Calculated properties

Task: estimate the GGA-PBE result for AlGa2PAs2 in No. 44 (+2.4% uniaxial strain along [001]).
Answer: calculated direct band gap 0.934 eV

In experiments on unstrained MoWSe4 (alloy, P63/mmc), the smallest direct gap is 1.56 eV (optical absorption at room temperature).
Q: What does vdW-DF give for MoWSe4 in No. 187 (-0.8% biaxial strain in the (0001) plane)?
A: The calculated direct band gap is 1.419 eV.

When Al0.5In0.5N (alloy, wurtzite, P63mc) is measured, the optical gap is 2.56 eV (film, sputtered on sapphire, degenerate n-type 10^20-10^21 cm-3, Burstein-Moss shifted).
Q: What does GW (G0W0@PBE) give for AlInN2 in No. 156 (on the lattice of InGaN2)?
A: The calculated direct band gap is 1.224 eV.

Q: What does PW91 give for Al2LuLaO6 in No. 121?
A: The calculated direct band gap is 3.845 eV.

Task: estimate the GGA-PBEsol result for SnGe2SiO8 in P3m1.
Answer: calculated direct band gap 2.712 eV

Task: estimate the r2SCAN meta-GGA result for β-Ge3N4 in P63/m.
Answer: calculated direct band gap 2.709 eV

When WO3 (P21/c) is measured, the smallest direct gap is 3.5 eV (direct optical gap, photoelectrochemical).
Task: estimate the HSE06@PBE result for h-WO3 in No. 191.
Answer: calculated direct band gap 2.964 eV

Task: estimate the PBE0@PBE result for MoWO6 in No. 11.
Answer: calculated direct band gap 4.164 eV